Computed values

Task: estimate the PET-OMat-S (machine-learned potential) result for Ta3Cr2NbC6 (Pmm2).
Answer: volume per atom 10.7 A^3/atom

Task: estimate the GFN1-xTB (tight binding) result for Si8Ge6SnC (Cm).
Answer: volume per atom 22.2 A^3/atom

Task: estimate the DFT-PBEsol result for NaBiTe2 (R3m).
Answer: volume per atom 39.7 A^3/atom

Q: What does CHGNet 0.3.0 (machine-learned potential) give for manganese (P4132)?
A: The volume per atom is 11.0 A^3/atom.
As measured, Mn (I-43m) has a volume of 12.21 Å³/atom (298 K, diffraction).

Q: What does WC give for NaBa2ReO6 (Fm-3m)?
A: The volume per atom is 14.1 A^3/atom.
Experiment gives NaBa2ReO6 (Fm-3m) a volume of 14.18 Å³/atom (diffraction).

Task: estimate the PET-OMAD-S (machine-learned potential) result for HfZrS4 (P21/m).
Answer: volume per atom 19.3 A^3/atom

Q: What does DFT-PBEsol give for TiGeO4 (Imm2)?
A: The volume per atom is 16.0 A^3/atom.

Task: estimate the DFT-PBEsol result for SrC2N2S2 (C2/c).
Answer: volume per atom 18.6 A^3/atom
As measured, it has a volume of 19.12 Å³/atom (diffraction).

Task: estimate the r2SCAN+D4 result for Al6P2As3Sb (Cm).
Answer: volume per atom 22.8 A^3/atom

Q: What does DFT-r2SCAN give for HfTiSe4 (P21/m)?
A: The volume per atom is 22.0 A^3/atom.

Q: What does PET-OMat-S (machine-learned potential) give for La2Pt3AuSn2Si2 (C2)?
A: The volume per atom is 21.9 A^3/atom.

Task: estimate the PET-OMat-S (machine-learned potential) result for L11 PtCu.
Answer: volume per atom 13.9 A^3/atom